Calculated properties

* Mn10Fe10B19 (P1): r²SCAN ρ 6.64 g cm⁻³, energy above the convex hull of competing phases 34 meV per atom, electronic DOS g(E_F) 0.41 per eV per atom
* Cs5Sc3Sb2Te10 (C2/m): r2SCAN+D3 calculated energy gap 1.27 eV
* Mn7Rh2 (C2/m): r²SCAN largest atomic magnetic moment 3.83 μB, saturation magnetic polarisation J_s 0.38 T, magnitude of the spin polarisation P at the Fermi energy 0.0 %, energy change from FM to the most stable non-FM ordering -247.3 meV per magnetic atom
* Mn2CoGe2 (P2_1/m): r²SCAN formation energy from the elements -0.14 eV/atom
* Li3Ni2F10 (P2): r2SCAN+U calculated energy gap 0.00 eV
* ScGaI6 (R3): r2SCAN+rVV10 ρ 4.92 g cm⁻³, energy above the convex hull of competing phases 62 meV per atom, E_coh 2.92 eV/atom
* RaTiO3 (R3m): r²SCAN −ΔE_rxn with Si(s) 0.68 eV per Si atom, mass of Si taken up in step 1 relative to initial sample mass 5.5 %
* Na2GeO3 (Cmc2_1): r²SCAN average volume per atom 13.7 Å3/atom [measured: volume = 13.83 Å³/atom (diffraction)]
* Rb2Ba2Ir2O9 (P-3m1): r²SCAN magnetization M 0.00 μB per atom
* MnMoO4 (I-4): r2SCAN+U+rVV10 largest atomic magnetic moment 4.00 μB, saturation magnetic polarisation J_s 0.00 T, energy change from FM to the most stable non-FM ordering -9.6 meV per magnetic atom
* BaMg2As2 (I4/mmm): Slack's formula on r2SCAN+rVV10's elastic constants κ_L (Slack, 300 K) 4.9 W/(m·K)
* CaVSbO6 (P3): r²SCAN average volume per atom 12.6 Å3/atom